DFT results

| compound | symmetry | system | method | result | experimental value |
|---|---|---|---|---|---|
| K3TaNb2O6(BO3)2 | Cm, No. 8 | - | r2SCAN meta-GGA | mean atomic volume 13.2 Å^3/atom | - |
| zinc tantalate (ZnTa2O6) | R3, No. 146 | - | r2SCANh | mean atomic volume 12.0 Å^3/atom | ZnTa2O6 (Pbcn): volume 11.32 Å³/atom (diffraction) |
| NaLiBrCl | R3m, No. 160 | - | r2SCAN meta-GGA | heat of formation -1.91 eV per atom | - |
| GaGeAsSe | P63mc, No. 186 | wavelength: 580, thickness: 500, diameter: 5, bias: 0, gap: HSE06, bands: semilocal | a photodiode's simulation (drift-diffusion, with HSE06's gap and AMSET on r2SCAN's bands) | photodiode 3 dB bandwidth 38.08 GHz; quantum efficiency under 580 nm illumination 52 %; bandwidth-efficiency product 19.73 GHz; photocurrent density at saturation 6489.1 A/cm² | - |
| zircon-type scandium orthoarsenate | - | (100) surface plane | r2SCAN meta-GGA | VBM depth below vacuum 8.03 eV | - |
| (As2F2)(AsCl3)6 | P-1, No. 2 | - | derived from the Bethe-Salpeter equation (on r2SCAN's bands) and from G0W0 with the Bethe-Salpeter equation (from r2SCAN) | ΔE_ST/E_S 59 % | - |
| IrVO4 | Imma, No. 74 | temperature: 300, grain: 50 | Boltzmann equation in PET-MAD, on a structure that the potential relaxed and DFT didn't | direction-averaged lattice thermal conductivity at 300 K from the phonon BTE with a machine-learning interatomic potential 7.51 W/m·K; directionally averaged lattice thermal conductivity κ_L of the isotopically pure crystal at 300 K from the phonon BTE with an ML potential 7.53 W/m·K; avg. phonon linewidth/frequency (300 K, BTE, ML potential) 1.34 %; ratio of coherences' conductivity κ_C to total lattice thermal conductivity at 300 K (Boltzmann equation, machine-learned force field) 3.88 %; proportion of heat-carrying phonon scattering due to 4-phonon interactions at 300 K (Peierls-Boltzmann equation, machine-learning force field) 5.7 %; phonon mean free path at which the normalized cumulative κ_L reaches 0.5 (BTE with an MLFF, T = 300 K) 71.3 nm | - |
| Rb4Sr3Bi(CO3)4SF3 | Pmm2 | - | rev-vdW-DF2 | magnetization M 0.00 μB per atom | - |
| TiWN2 | P4/mmm, No. 123 | - | r2SCAN meta-GGA | RMS Fermi velocity v_F,rms 7.31 10⁵ m/s; intraband plasma frequency for a-axis polarisation 8.81 eV; plasma frequency ω_p along b 8.81 eV; ħω_p,c 8.26 eV | - |
| phosphoryl nitride (PON) | P41, No. 76 | - | r2SCAN meta-GGA | calculated bandgap 6.19 eV | - |
| LiBa3Ru2O9 | Cmcm, No. 63 | - | r2SCAN meta-GGA | mass density 6.19 g/cc; formation energy with respect to competing phases -53 meV atom⁻¹; cohesive energy per atom 5.21 eV per atom | - |
| LaLuV2O6 | P21, No. 4 | - | r2SCAN+U | maximum local moment m_max 1.49 Bohr magnetons; saturation magnetization 0.00 T; lowest energy among non-FM spin configurations, referenced to FM -7 meV per magnetic atom | - |
| LaSeS | Pnma, No. 62 | (201) surface plane | r2SCAN meta-GGA | specific surface energy 0.49 J m-2 | - |
| In4Se3S | P63mc, No. 186 | (11-20) surface plane | r2SCAN+rVV10 | specific surface energy 0.77 J m-2 | - |
| AuGa | Pnma, No. 62 | - | DFT (PBEsol) | mass density 12.74 g/cc; DOS at E_F 0.25 per eV per atom | - |
| NaSiAsTe | Pca21, No. 29 | - | r2SCAN meta-GGA | K_0 27 GPa | - |